Calculated properties

crystal; space group; system; functional; computed bandgap [eV]; experiment
ZrTa5Ru6; P2/m; (001) surface, 20.4 Å film; HSE06; 0.00; -
triclinic GaS2; #2; free-standing 2D crystal, thickness of 2 layers; HISS; 2.69; -
hexagonal LaH3O3; -; (0001)-oriented surface, 7.6 Å thick layer; HISS; 6.37; -
GaI2; C2; (100) surface, 20.6 Å film; HSE06; 3.41; -
tetragonal IrRu8; #139; -; PBEsol+DMFT; 0.00; -
monoclinic AlCu; #11; (010)-oriented surface, 6.0 Å thick layer; HSE12; 0.00; bulk AlCu (C2/m): band gap 0 eV (metallic, no gap)
tetragonal Cd2SnGeP4; #82; (100)-oriented surface, 5.8 Å thick layer; PBEsol; 0.92; -
ZnP2; Pna21; (010) surface, 7.6 Å film; r²SCAN; 0.00; bulk ZnP2 (P41212): band gap 2.18 eV (single crystal, 293 K)
monoclinic Zr2TiN2; #12; (010)-oriented surface, 6.9 Å thick layer; WC; 0.00; -
monoclinic La3In2Ga2; #12; (010)-oriented surface, 4.1 Å thick layer; HSE12; 0.00; -
tetragonal Co2AgCu; #139; (100)-oriented surface, 3.6 Å thick layer; HSE06; 0.00; -
monoclinic Sc6Se2S3; #12; -; HSE06; 0.00; -
orthorhombic TaMoS2Se2; #26; -; optB88-vdW; 0.00; -
orthorhombic BaNiGe; #62; (010)-oriented surface, 4.2 Å thick layer; HSE06; 0.58; -
monoclinic LaAlSiO5; #15; -; r²SCAN; 5.47; -
B19 NbPt; -; (100)-oriented surface, 9.2 Å thick layer; PBEsol; 0.00; bulk NbPt (phase not stated): band gap 0 eV (a metal, no gap)
Tl2Ga2S3Se; Pm; -; mTASK; 1.61; -
hexagonal PdNiGe; #189; (10-10)-oriented surface, 10.8 Å thick layer; HSE12s; 0.00; -
monoclinic Y3Co2Sn3; #12; -; HSE06; 0.00; -
AgSn5Sb4; I4/mmm; (100) surface, 9.0 Å film; HISS; 0.00; -
ordered GaP0.5Sb0.5; -; (010) surface slab, thickness ≈ 7 Å, indexed as {11-20} in the underlying hexagonal cell, In substituted for the outermost Ga; MGGAC; 0.00; -
tetragonal Ba9In4; #87; (101)-oriented surface, 16.2 Å thick layer; HSE06; 0.00; -
monoclinic K2SrZn2S4; #12; (010)-oriented surface, 8.0 Å thick layer; vdW-DF3-opt1; 1.40; -
tetragonal Ti5Ru4Al; #123; -; HSEsol; 0.00; -